Computed values

formula; space group; system; theory; result; measured
Hg5SSe4; R3m; -; DFT-PBEsol; "length of lattice vector a 4.308 Å; unit-cell parameter c 52.81 Å; mass density 7.927 g/cm3; mean NN distance 2.626 Å; distance from selenium to the closest atom in its first coordination shell 2.651 Å; first-shell Se bond distance (max.) 2.669 Å"; -
potassium lead iodide K₄PbI₆; Pbam; +2% uniaxial strain along [001]; DFT-PBEsol; "length of lattice vector a 9.877 Å; lattice parameter b 19.83 Å; unit-cell parameter c 4.600 Å; mass density 4.146 g/cm3; mean NN distance 3.353 Å; distance from lead to the closest atom in its first coordination shell 3.215 Å"; -
TaMo3S8; Pmm2; -; r2SCAN+D3(BJ); "length of lattice vector a 3.213 Å; lattice parameter b 12.21 Å; unit-cell parameter c 5.569 Å; mass density 5.513 g/cm3; mean NN distance 2.411 Å"; -
W2MoTaSe8; P3m1; at 4 GPa; PBE+D3(BJ); "length of lattice vector a 3.271 Å; unit-cell parameter c 24.51 Å; mass density 9.335 g/cm3; mean NN distance 2.531 Å; average distance from the Ta site to its 6 nearest neighbors 2.557 Å"; -
tungsten molybdenum sulfide WMoS₄; -; free-standing 2D crystal, +2% uniaxial strain in its plane, at right angles to a shortest lattice vector; DFT-PBEsol; "length of lattice vector a 3.131 Å; lattice parameter b 5.554 Å; mean NN distance 2.395 Å; thickness between the outermost atoms 3.108 Å; distance from molybdenum to the closest atom in its first coordination shell 2.393 Å; first-shell Mo bond distance (max.) 2.416 Å"; -
scandium niobium chloride ScNbCl₈; P2; -; PBE+D3(BJ); "length of lattice vector a 6.113 Å; lattice parameter b 7.273 Å; unit-cell parameter c 6.231 Å; mass density 2.644 g/cm3; mean NN distance 2.346 Å; lattice parameter β (conventional cell) 107.2 °"; -
Ba2ZrTiO6; P4/mmm; -; DFT-PBEsol; "length of lattice vector a 4.100 Å; unit-cell parameter c 8.130 Å; mass density 6.195 g/cm3; mean NN distance 2.172 Å; distance from barium to the closest atom in its first coordination shell 2.827 Å; first-shell Ba bond distance (max.) 2.947 Å"; -
WFeB; Pnma; -; DFT-PBE; "length of lattice vector a 5.847 Å; lattice parameter b 3.156 Å; unit-cell parameter c 6.800 Å"; a = 5.824, b = 3.164, c = 6.816 Å (300 K, synchrotron powder X-ray diffraction, on the paper's own axes)
TlI-type tin monosulfide; -; -1.2% uniaxial strain along [001]; rev-vdW-DF2; "length of lattice vector a 4.109 Å; lattice parameter b 11.53 Å; unit-cell parameter c 4.052 Å; mass density 5.217 g/cm3; mean NN distance 2.606 Å; distance from sulfur to the closest atom in its first coordination shell 2.606 Å"; unstrained SnS (orthorhombic, Pnma): density 5.22 g/cm³ (298 K)
Ti2WMoTe8; P-6m2; +1.6% uniaxial strain along [1-100]; rev-vdW-DF2; "length of lattice vector a 3.677 Å; unit-cell parameter c 27.48 Å; mass density 7.283 g/cm3; mean NN distance 2.763 Å; distance from titanium to the closest atom in its first coordination shell 2.771 Å; first-shell Ti bond distance (max.) 2.774 Å"; -
Ti₂AgCu intermetallic; P4mm; -0.75% biaxial strain in the (001) plane; DFT-PBE; "length of lattice vector a 3.171 Å; unit-cell parameter c 6.268 Å; mass density 7.038 g/cm3; mean NN distance 2.698 Å; distance from titanium to the closest atom in its first coordination shell 2.639 Å; first-shell Ti bond distance (max.) 3.344 Å"; -
niobium tungsten nickel silicide Nb₃WNi₄Si₄; Pm; -1.6% biaxial strain in the (001) plane; DFT-PBEsol; "length of lattice vector a 6.048 Å; lattice parameter b 3.572 Å; unit-cell parameter c 7.116 Å; mass density 8.747 g/cm3; mean NN distance 2.372 Å; distance from niobium to the closest atom in its first coordination shell 2.590 Å"; -
niobium molybdenum nitride Nb₄MoN₅; R3̄m; -; DFT-PBEsol; "length of lattice vector a 3.097 Å; unit-cell parameter c 37.47 Å; mass density 8.602 g/cm3; mean NN distance 2.175 Å; distance from nitrogen to the closest atom in its first coordination shell 2.163 Å; first-shell N bond distance (max.) 2.201 Å"; -
TaNbN2; C2; -2.4% uniaxial strain along [100]; DFT-PBE; "length of lattice vector a 4.018 Å; lattice parameter b 10.34 Å; unit-cell parameter c 6.530 Å; mass density 11.65 g/cm3; mean NN distance 2.180 Å; distance from nitrogen to the closest atom in its first coordination shell 2.178 Å"; -
gadolinium palladium phosphide GdPd₉P₅; P6₃/mmc; -; PBE+U; "length of lattice vector a 6.950 Å; unit-cell parameter c 12.18 Å"; -
W2S3Se; P3m1; at 1.5 GPa; PBE+D3(BJ); "length of lattice vector a 3.171 Å; unit-cell parameter c 12.09 Å; mass density 8.567 g/cm3; mean NN distance 2.425 Å; distance from tungsten to the closest atom in its first coordination shell 2.401 Å; first-shell W bond distance (max.) 2.522 Å"; -
NiAs-type chromium monotelluride; P6₃/mmc; -1.2% biaxial strain in the (11-20) plane; DFT-PBEsol; "length of lattice vector a 4.001 Å; unit-cell parameter c 5.857 Å; mass density 7.283 g/cm3; mean NN distance 2.735 Å; distance from chromium to the closest atom in its first coordination shell 2.735 Å; first-shell Cr bond distance (max.) 2.928 Å"; unstrained CrTe (hexagonal pyrrhotite structure, P63/mmc): a = 3.989, c = 6.224 Å
wurtzite gallium antimonide; -; -; DFT-PBE; "length of lattice vector a 4.379 Å; unit-cell parameter c 7.219 Å; mass density 5.305 g/cm3; mean NN distance 2.687 Å"; GaSb (F-43m): density 5.61 g/cm³ (300 K)
strontium nickel tin hydride SrNiSnH; P4/nmm; -; DFT (LDA); "length of lattice vector a 4.277 Å; unit-cell parameter c 7.910 Å; mass density 6.105 g/cm3; mean NN distance 2.459 Å; distance from nickel to the closest atom in its first coordination shell 2.471 Å; first-shell Ni bond distance (max.) 2.471 Å"; -
magnesium zinc oxide MgZnO₂; R3m; -1.2% biaxial strain in the (0001) plane; DFT-PBEsol; "length of lattice vector a 3.196 Å; unit-cell parameter c 15.85 Å; mass density 4.325 g/cm3; mean NN distance 1.960 Å; distance from magnesium to the closest atom in its first coordination shell 1.952 Å; first-shell Mg bond distance (max.) 1.971 Å"; -
As1 Cl1 Mg2; P3m1; +2.4% biaxial strain in the (0001) plane; DFT-PBEsol; "length of lattice vector a 4.129 Å; unit-cell parameter c 6.414 Å; mass density 2.788 g/cm3; mean NN distance 2.547 Å; distance from arsenic to the closest atom in its first coordination shell 2.620 Å; first-shell As bond distance (max.) 2.712 Å"; -
Gd₃Ni₆Ga₂ intermetallic; Im3̄m; -; PBE+U; length of lattice vector a 8.954 Å; a = 8.921 Å (Ce3Ni6Si2 type)
Ge1 O6 Si2; C222; +2.25% biaxial strain in the (001) plane; DFT-PBE; "length of lattice vector a 5.278 Å; lattice parameter b 9.301 Å; unit-cell parameter c 5.532 Å; mass density 2.749 g/cm3; mean NN distance 1.642 Å; distance from germanium to the closest atom in its first coordination shell 1.750 Å"; -
Li2 Nb1 O6 Sb1; R3; R3 order with 54% unlike pairs; DFT (LDA); "length of lattice vector a 5.171 Å; unit-cell parameter c 14.44 Å; mass density 4.833 g/cm3; mean NN distance 1.891 Å"; -
indium(I) iodide; Cmcm; -; DFT (r2SCAN); "length of lattice vector a 4.880 Å; lattice parameter b 12.89 Å; unit-cell parameter c 4.818 Å; mass density 5.299 g/cm3; mean NN distance 3.222 Å; distance from iodine to the closest atom in its first coordination shell 3.222 Å"; a = 4.763, b = 12.781, c = 4.909 Å (diffraction, on the paper's own axes), density 5.31 g/cm³ (orthorhombic, 298 K)
Ag1 F1 Lu1 P1; R3m; at 8 GPa; PBE+D3(BJ); "length of lattice vector a 4.032 Å; unit-cell parameter c 12.98 Å; mass density 9.073 g/cm3; mean NN distance 2.400 Å; distance from fluorine to the closest atom in its first coordination shell 2.380 Å; first-shell F bond distance (max.) 2.380 Å"; -
hexagonal BaVSe3; P63/mmc; spins alternating (0001) planes; DFT-PBE; "length of lattice vector a 7.065 Å; unit-cell parameter c 5.841 Å; mass density 5.593 g/cm3; mean NN distance 2.723 Å"; BaVSe3 (P63/mmc): a = 6.999, c = 5.862 Å (295 K)
γ-CuI; F-43m; at 8 GPa; DFT-PBE; "length of lattice vector a 5.799 Å; mass density 6.485 g/cm3; mean NN distance 2.511 Å; distance from iodine to the closest atom in its first coordination shell 2.511 Å; first-shell I bond distance (max.) 2.511 Å; volume change -13.20 %"; "CuI (cubic, F-43m) at ambient pressure: density 5.62 g/cm³; CuI (marshite, sphalerite type, F-43m) at ambient pressure: a = 6.051 Å (299 K, X-ray diffraction)"
Ti6BSi2; P-62m; +0.8% biaxial strain in the (0001) plane; DFT-PBEsol; "length of lattice vector a 6.781 Å; unit-cell parameter c 3.257 Å; mass density 4.535 g/cm3; mean NN distance 2.486 Å; distance from boron to the closest atom in its first coordination shell 2.298 Å; first-shell B bond distance (max.) 2.298 Å"; unstrained Ti6BSi2 (P-62m): a = 6.801, c = 3.338 Å (diffraction)
Cl1 F1 Pb1; P6₃/mmc; -1% uniaxial strain along [0001]; DFT-PBE; "length of lattice vector a 4.264 Å; unit-cell parameter c 8.304 Å; mass density 6.644 g/cm3; mean NN distance 2.715 Å; distance from lead to the closest atom in its first coordination shell 2.462 Å; first-shell Pb bond distance (max.) 2.462 Å"; unstrained Cl1 F1 Pb1 (tetragonal, P4/nmm): density 7.05 g/cm³ (298 K)
O6 Pb1 Sr1 Ti1 Zr1; Pmm2; +1.5% uniaxial strain along [001]; DFT-PBE; "length of lattice vector a 5.661 Å; lattice parameter b 5.685 Å; unit-cell parameter c 4.352 Å; mass density 6.282 g/cm3; mean NN distance 2.063 Å; distance from zirconium to the closest atom in its first coordination shell 2.003 Å"; -
SnSi6C7; I-4m2; -; DFT-PBE; "length of lattice vector a 3.161 Å; unit-cell parameter c 31.47 Å; mass density 3.921 g/cm3; mean NN distance 1.923 Å"; -